Calculated properties

* Ge1 Si2 Sn1 [Pmm2]: PET-OMAD-S (machine-learned potential) volume 23.8 Å³/atom
* Fe1 Pd3 [I4/mmm]: EAM (force field) (remark: without LO-TO splitting) top optical phonon 229 cm-1
* Al1 F6 La1 [Fm3̄m]: DD-RSH-CAM calculated smallest direct gap 14.08 eV
* Sb2 Zn1 [I4₁22]: r²SCAN density 6.133 g/cm³, mean distance to the nearest neighbour 2.767 Å, lattice constant a 8.389 Å, lattice constant c 4.754 Å, mean distance from the Zn site to its 4 nearest neighbours 2.767 Å
* CdSnS2 [C2/m], +2.4% biaxial strain in the (001) plane: N12 energy relative to the unstrained cell 7.308 meV/atom, mean in-plane stress, positive in tension 2.340 GPa
* Ti2AlN [R-3m]: GGA-PBEsol energy of formation -1.23 eV/atom
* S1 Se2 Sn4 Te1 [P2/m]: r²SCAN mean distance from the Sn site to its 6 nearest neighbours 3.032 Å
* cubic cadmium selenide [F4̄3m], +2% biaxial strain in the (110) plane: GGA-PBEsol lowest optical phonon at the zone centre (negative if imaginary) 159.9 cm⁻¹, mean lattice thermal conductivity at 300 K 9.094 W/(m K), mean lattice thermal conductivity at 300 K with a single isotope of each element 9.388 W/(m K); vs measured: unstrained CdSe (hexagonal, P63mc): thermal conductivity 0.09 W/(cm K), or 9 W/(m K)
* vanadium aluminum carbide MAX phase: GGA-PBEsol density of states within about 0.2 eV of the Fermi level 0.548 states/eV per atom
* Hf3NbCN3 [Pmmm]: MACE-MPA-0 (machine-learned potential) volume 11.6 Å³/atom
* wurtzite zinc selenide [P6₃mc]: GGA-PBEsol shear modulus (Hill average) 27.96 GPa, Young's modulus (Hill average) 73.41 GPa, elastic constant C11 105.2 GPa, elastic constant C12 50.51 GPa, elastic constant C13 38.20 GPa; vs measured: ZnSe (F-43m): shear modulus 29.1 GPa, Young's modulus 71 GPa (polycrystal)
* wurtzite aluminum nitride, -3.6% biaxial strain in the (10-10) plane: PBEsol+D3(BJ) calculated band gap 4.36 eV; vs measured: unstrained AlN (wurtzite, P63mc): band gap 6.0 eV (300 K)
* As1 Ta3 [Pm3̄n]: BEEF-vdW (remark: without LO-TO splitting) top optical phonon 235 cm-1
* MgCd4S5 [I-4m2]: PET-OMAD-S (machine-learned potential) volume 24.3 Å³/atom
* PdAuAgGa [I-4m2]: r²SCAN (remark: without LO-TO splitting) top optical phonon 179 cm-1
* Ag1 Cs1 K2 O2 [I4/mmm]: GGA-PBEsol energy of formation -0.98 eV/atom
* B2 Ni1 Pd1 [Pmn2₁]: r2SCAN+rVV10 volume 9.1 Å³/atom
* Co1 Fe1 Sn1 V1 [F4̄3m]: SevenNet-l3i5 (machine-learned potential) energy of formation -0.06 eV/atom
* Au1 Hf1 Ni4 [F4̄3m]: r²SCAN lattice constant a 6.749 Å, density 13.18 g/cm³, mean distance to the nearest neighbour 2.518 Å
* Al1 Ga3 Ge4 Pt4 [P4̄3m]: r²SCAN density 10.27 g/cm³, mean distance to the nearest neighbour 2.568 Å, lattice constant a 5.957 Å, mean distance from Al to its 4 nearest neighbours 2.545 Å, mean distance from Ga to its 4 nearest neighbours 2.591 Å
* WMoSSe3 [Pmn21]: LDA hole mass (harmonic mean over directions) 0.828 m_e
* NbMoPd [P4/nmm], -1% biaxial strain in the (001) plane: LDA density of states within about 0.2 eV of the Fermi level 0.677 states/eV per atom
* Fr1 Hg1 Li1 S2 [I4̄m2], +2.25% shear strain between [110] and [001]: HSE06 calculated smallest direct gap 2.061 eV
* F6 Lu1 Zr1 [Fm3̄m]: HSE06 density of states within about 0.2 eV of the Fermi level 0.981 states/eV per atom, elastic constant C11 -1854 GPa, elastic constant C12 1062 GPa, elastic constant C44 -52.06 GPa